In experiments on HgSe (F-43m), the band gap is 0.0 eV (zero-gap material). When orthorhombic HgSe (Pnma) is calculated with rev-vdW-DF2, the calculated bandgap is 0.6 eV.
When monoclinic Cd<sub>2</sub>SnGeP<sub>2</sub>As<sub>2</sub> (C2) is calculated with LDA, the calculated bandgap is 0.0 eV.
When bulk SnBr2 (Pnma) is measured, the band gap is 3.4 eV (powder, 300 K, diffuse reflectance). When a 2D form of trigonal SnBr<sub>2</sub> (P-3m1) (4-layer-thick film) is calculated with HSE06, the calculated bandgap is 2.7 eV.
When Ca2Hg2Zn3S7 (Cm) is calculated with HSE06, the calculated bandgap is 2.4 eV.
When AgIBr2 (C2/m) is calculated with r²SCAN+D4, the calculated bandgap is 0.7 eV.
We ran HSE06 on the (010) face of orthorhombic HfPdSi<sub>2</sub> (Pmc2<sub>1</sub>) (film thickness 13.9 Å) and found that its calculated bandgap is 0.0 eV.
We ran HSE06 on the (10-11) face of rhombohedral La<sub>6</sub>Al<sub>7</sub> (R-3m) (film thickness 5.0 Å) and found that its calculated bandgap is 0.0 eV.
Experiment gives bulk V2CGe (MAX phase, P63/mmc) a band gap of 0 eV (a metal, no gap). When the (11-20) face of rhombohedral V<sub>2</sub>CGe (R3m) (film thickness 8.8 Å) is calculated with HSE06, the calculated bandgap is 0.0 eV.